Computed values

(100) BeHg₄Se₅ surface (No. 82)
functional: HSE06, as a correction to r²SCAN+rVV10
remark: about 0.3 eV more on a face of like energy
HSE06 ionization potential of the most stable surface: 5.53 eV
EA (HSE06): 4.84 eV

Ca3Os4Si4 (I-43m)
functional: r2SCAN
D_calc: 8.01 g/cm^3
ΔE vs. competing phases: 17 meV per atom
cohesive energy of the solid: 5.76 eV per atom
density of states at the Fermi energy: 0.57 per eV per atom

RhFeNb₆ (No. 200)
functional: r²SCAN+rVV10
formation enthalpy: -0.15 eV per atom

Ni3Ge2 (R-3m)
functional: r2SCAN
modulus of elasticity in shear: 74 GPa
Young's modulus E: 192 GPa

Sr₂P₂Se₆ (No. 14)
functional: an estimate of Ce³⁺'s light (PBEsol ΔSCF and a learned potential's force constants)
estimated Stokes shift of the Ce³⁺ emission: 0.54 eV
estimated PL linewidth of each Ce(III) doublet component at T = 300 K: 281 meV

BiLaSrBaO₆ (No. 2)
functional: r²SCAN+rVV10
cell volume per atom: 16.3 Å3/atom

silver thiocyanate (No. 160)
functional: HSE06
theoretical band-gap energy: 3.40 eV
experimental value: AgSCN (C2/c): band gap 3.4 eV (powder, nanostructure, diffuse reflectance)

Y5GaSe5 (C2/m)
functional: r2SCAN
modulus of elasticity in shear: 40 GPa
Young's modulus E: 98 GPa

Co₂MnY₂ (No. 64)
functional: r2SCAN
formation enthalpy: -0.06 eV per atom

stannite Cu2ZnSiTe4 (I-42m), neutral Te vacancy, Te-rich
functional: HSE06
defect formation enthalpy ΔHf: 2.39 eV

MoLaO₄ (No. 14)
functional: r2SCAN
total magnetic moment per atom: 0.00 μB per atom

(131) NiTaB surface (No. 63), no spin
functional: r²SCAN+rVV10
electron work function: 4.16 eV

YInB₂O₆ (No. 148)
functional: r²SCAN, with faces that a learned potential relaxed and DFT didn't
formation energy of a 5 nm nanoparticle from MLIP-relaxed slabs (no DFT relaxation): -2.714 eV per atom

TaMo (Cmmm), (010) surface
functional: r²SCAN+rVV10
electron work function: 4.86 eV

Pd₄Ca₃P₄ (No. 47)
functional: r2SCAN
modulus of elasticity in shear: 48 GPa
Young's modulus E: 124 GPa

(311) TaAg₃Te₄ surface (No. 215)
functional: r2SCAN
remark: may be polar
specific surface energy: 0.42 J/m²

CaP (P-62m)
functional: r2SCAN
formation enthalpy: -1.28 eV per atom

LaRu3B2 (P6/mmm)
functional: LDA
total magnetic moment per atom: 0.00 μB per atom

AlCoMn (No. 107)
functional: r2SCAN
D_calc: 6.06 g/cm^3
ΔE vs. competing phases: 29 meV per atom
cohesive energy of the solid: 4.21 eV per atom
density of states at the Fermi energy: 0.18 per eV per atom

NbPdB (Cmcm), (010) surface
functional: RPBE
remark: on (010), next to Pd
RPBE activation energy for H₂ dissociation from the gas phase: 0.38 eV
transition-state energy ETS for dissociative adsorption of H₂ with the RPBE functional: 0.38 eV

FeIr2 (Immm), interstitial H
functional: r2SCAN
binding energy (BE) of one additional H atom: -0.63 eV
relaxation volume of one H interstitial: 3.5 Å³
net spin moment change of the simulation cell after inserting one hydrogen atom: 0.43 μ_B
decrease in total magnetic moment on adding one H atom: -0.43 μ_B

(112) Sn₆Ru₄Ba surface (No. 121)
functional: RPBE
Ead of H using RPBE: -0.74 eV

Co₆GeB₂ (No. 71), W in dilute solid solution
functional: r2SCAN
solution energy of W: 0.39 eV
W solution enthalpy at saturation: 0.93 eV
misfit volume of W: 6.3 Å³

(221) L12 AgPt₃ surface (No. 221)
functional: r2SCAN
specific surface energy: 1.59 J/m²